[SevenNet-0 (machine-learned potential)] face-centered cubic lithium: volume per atom = 20.2 Å³ per atom [observed: volume = 21.35 Å³/atom (diffraction)]
[DFT (PBEsol)] Zr2SiGe in Pmn21, (100) surface, 9.6 Å film: mean distance to the closest neighbouring atom = 2.589 Å, film thickness t from the outermost nuclear positions = 7.867 Å, min. internuclear distance = 2.467 Å
[DFT (PBE)] ClHg2P3 in C2/c: calculated VBM–CBM gap = 1.11 eV
[PBE+SOC] palladium, (001) face, t_film = 9.7 Å: density of electronic states g(E) within roughly 0.2 eV on either side of the Fermi level = 2.008 states/eV per atom